First-principles data

Crystal  Symmetry  System  measured  Functional  Remark  Result
Lu  P63/mmc  +2% uniaxial strain along [0001]  -  DFT-PBEsol  -  DOS within ~0.2 eV of EF 1.679 states/eV per atom; mean Fermi velocity ⟨vF⟩ 3.135 10⁵ m/s; free-carrier plasma energy averaged over all directions 4.278 eV; Drude ħω_p (ab-plane component) 3.632 eV; intraband plasma energy for polarisation parallel to the c axis 5.340 eV; ρ0λ averaged over transport directions 9.425 10⁻¹⁶ Ω m²
Cu  -  -  plasma energy = 9.3 eV (bulk, Drude parameter)  PBE+D3  -  DOS within ~0.2 eV of EF 0.294 states/eV per atom; mean Fermi velocity ⟨vF⟩ 11.06 10⁵ m/s; free-carrier plasma energy averaged over all directions 9.154 eV; ρ0λ averaged over transport directions 6.530 10⁻¹⁶ Ω m²
B2 AlRu  -  -  -  PBE+SOC  -  DOS within ~0.4 eV of EF 0.729 states/eV per atom
Al₂GaNP₂  P3m1  -0.75% equibiaxial strain in (0001)  -  PBE0  -  calculated direct band gap 1.560 eV
antifluorite Rb₂Se  Fm3̄m  -  -  PBE+D3  -  me* 0.31 m_0
AgLaSb₂  P4/nmm  -  -  PET-OMAD-S (machine-learned potential)  -  volume per atom 25.5 Å³/atom
Au₂Zr  I4/mmm  -  a = 3.544, c = 8.732 Å (MoSi2 type)  DFT-PBEsol  -  mass density 14.71 g/cc; average nearest-neighbor distance 2.884 Å; a-axis length 3.542 Å; lattice parameter c 8.733 Å; average Zr-site bond length (10 nearest neighbors) 2.903 Å
CsCl-type AlCo  -  -  -  DFT-PBE  doubtful  mean Fermi velocity ⟨vF⟩ 2.923 10⁵ m/s
Ru  -  under 3 GPa pressure  Ru (P63/mmc) at ambient pressure: band gap = 0 eV (a metal, no gap)  DFT-PBE  -  calculated electronic band gap 0.00 eV
Cs2AgSbCl6 double perovskite  Fm-3m  at 2 GPa  -  PW91  -  calculated electronic band gap 1.18 eV
ordered AlAs₀.₅Sb₀.₅  P4̄m2  +2.4% strain applied along the [001] axis  -  GW (G₀W₀@PBE)  -  calculated electronic band gap 1.31 eV
ordered Si₀.₅Ge₀.₅  P3̄m1  +3.6% strain along [0001], no Poisson relaxation  -  MACE-MPA-0 (machine-learned potential)  -  energy relative to the unstrained structure 15.49 meV atom⁻¹; σ_uniaxial (tensile > 0) 6.037 GPa
rock-salt NaCl  Fm-3m  at 4 GPa  NaCl (rock-salt, Fm-3m) at ambient pressure: band gap = 8.5 eV (approximate)  DFT-PBE  -  calculated electronic band gap 5.49 eV
Mg₃Sb₂  P3̄m1  -  band gap = 0.82 eV (α, 298 K)  GW (G₀W₀@PBE)  -  calculated electronic band gap 0.56 eV
TaKO₃  Pm3̄m  -0.75% equibiaxial strain in (001)  unstrained TaKO3 (Pm-3m): smallest direct gap = 4.15 eV (295 K, spectroscopic ellipsometry)  HSE06@PBE  -  calculated direct band gap 4.583 eV
cubic BAs  -  under 6 GPa pressure  BAs (cubic, F-43m) at ambient pressure: Poisson's ratio = 0.22; BAs (zincblende, F-43m) at ambient pressure: Debye temperature = 800 K  DFT-PBEsol  -  Poisson's ratio νH in the Hill approximation 0.178; aggregate compressional wave velocity VP 7.983 km/s; transverse sound velocity vt of the polycrystalline aggregate 4.996 km/s; θD from the mean sound velocity 694.4 K
fluorite-type NiSi₂  -  under 20 GPa pressure  NiSi2 (Fm-3m) at ambient pressure: volume = 13.17 Å³/atom (diffraction)  DFT (r2SCAN)  -  volume per atom 11.8 Å³/atom
gamma-CuTi-type AgTi  -  (001) biaxial strain, ε∥ = +3%, ε⊥ = 0  -  DFT-PBEsol  -  average nearest-neighbor distance 2.870 Å; minimum first-shell distance around Ag 2.938 Å; first-shell Ag bond distance (max.) 2.953 Å
AuAgIn  F-43m  -  -  PET-OMat-S (machine-learned potential)  -  volume per atom 23.1 Å³/atom
WNb  P4/nmm  (4,4) superlattice  -  DFT-PBEsol  -  DOS within ~0.4 eV of EF 0.647 states/eV per atom
cubic diamond (C)  -  +1% equibiaxial strain in (001)  unstrained C (Fd-3m): volume = 5.67 Å³/atom (313 K, diffraction)  DFT-PBE  -  volume per atom 5.8 Å³/atom
NbTaGe  P3m1  -  -  DFT-PBEsol  -  θD from the mean sound velocity 243.6 K
AlAs  -  under 4 GPa pressure  AlAs (F-43m) at ambient pressure: volume = 22.67 Å³/atom (diffraction)  MACE-MPA-0 (machine-learned potential)  -  volume per atom 22.4 Å³/atom
Al₃PSb₂  I4̄m2  -  -  PET-OMat-S (machine-learned potential)  -  lattice thermal conductivity at 300 K, averaged over x, y and z 22.69 W m⁻¹ K⁻¹; phonon thermal conductivity perpendicular to the c-axis at 300 K 25.43 W m⁻¹ K⁻¹; average lattice thermal conductivity of the isotopically pure crystal at 300 K 23.05 W m⁻¹ K⁻¹
TaNbAl6  Cmmm  -  -  PET-OMAD-S (machine-learned potential)  -  transverse sound velocity vt of the polycrystalline aggregate 3.859 km/s; θD from the mean sound velocity 508.1 K
zinc-blende BP  F-43m  -  volume = 11.68 Å³/atom (diffraction)  DFT-PBEsol  -  volume per atom 11.5 Å³/atom
double perovskite Cs2AgInBr6  Fm-3m  on the lattice of Cs2AgBiBr6  unstrained Cs2AgInBr6 (Fm-3m): optical gap = 2.36 eV (powder, diffuse reflectance)  DFT-PBEsol  doubtful: the gap is so narrow that the bands may be crossed or inverted  calculated electronic band gap 0.09 eV
ordered Mg₀.₅Zn₀.₅Te  P4̄m2  -4.5% equibiaxial strain in (001)  -  DFT-PBEsol  -  a-axis length 4.200 Å; lattice parameter c 6.641 Å; mass density 4.889 g/cc; average nearest-neighbor distance 2.645 Å; minimum first-shell distance around Mg 2.745 Å; first-shell Mg bond distance (max.) 2.745 Å
Zr₃CN₂  I4/mmm  -  -  DFT-PBEsol  -  heat of formation -1.63 eV/atom
Ni2AgIn  Fm-3m  -  -  DFT (LDA)  -  heat of formation -0.02 eV/atom
TlO4Cl  F-43m  -  a = 7.7 Å (cubic KClO4 type, form stable above 266 C); TlO4Cl (orthorhombic, Pnma): density = 4.89 g/cm³  DFT (r2SCAN)  -  mass density 4.693 g/cc; average nearest-neighbor distance 1.736 Å; a-axis length 7.548 Å; average Tl-site bond length (12 nearest neighbors) 3.167 Å
alpha-BeSO₄  -  +1% equibiaxial strain in (001)  -  DFT-PBEsol  -  bulk modulus B0 31 GPa